Computed values

tetragonal MnPt(CN)2 (I-4m2)
functional: DFT-r2SCAN
largest atomic moment: 3.70 μB
magnetisation: 0.00 T
size of the spin polarisation at Fermi level: 0.0 %
lead of parallel spins over the best other order: -184.4 meV per magnetic atom

hexagonal ordered LiTa0.5Nb0.5Se2 (P-6m2)
functional: DFT-HSE06
theoretical least direct gap: 1.52 eV

beta-MnO2 (P42/mnm)
functional: r2SCAN+rVV10
largest atomic moment: 2.38 μB
magnetisation: 0.00 T
lead of parallel spins over the best other order: -61 meV per magnetic atom
expt.: ordered moment 2.34 μB (for Mn)

monoclinic Ac2CoTiO6 (C2/m)
functional: r2SCAN+U
density: 8.50 g/cm³
energy above competing phases: -56 meV/atom

orthorhombic FeSeS (Pca2_1)
functional: DFT-r2SCAN
shear modulus: 123.1 GPa
Young's modulus: 285 GPa

rhombohedral Ga2Zr3N4 (R-3m)
functional: DFT-PBE
density: 6.80 g/cm³
energy above competing phases: 242 meV/atom
cohesive energy: 6.01 eV/atom
states at Fermi level: 0.37 per eV per atom

trigonal HfBe4C3 (P-3m1)
functional: r2SCAN+rVV10
bulk modulus: 201 GPa

rhombohedral PbGeTeSe (R3m)
functional: DFT-PBE
net moment: 0.0 μB/atom

NiMnF6 (Fm-3m)
functional: DFT-PBE
shear modulus: 43 GPa
Young's modulus: 111 GPa

monoclinic Ca7Bi2O10 (P2), spin polarisation off
functional: DFT-r2SCAN
energy of formation: -2.7 eV/atom

cubic Hf8Fe4B (Fd-3m)
functional: DFT-r2SCAN
volume: 18 Å³/atom

CsLiHgCl4 (I-4)
functional: HSE06 with spin-orbit coupling
band gap with spin-orbit coupling in HSE06: 4.73 eV
spin splitting at the valence edge in HSE06: 13 meV
Rashba coefficient of the valence edge in HSE06: 0.12 eV Å
share of the valence edge's spins on one axis in HSE06: 92 %
overall share of the valence edge's spins on one axis in HSE06: 50 %
spin splitting at the conduction edge in HSE06: 0.000 meV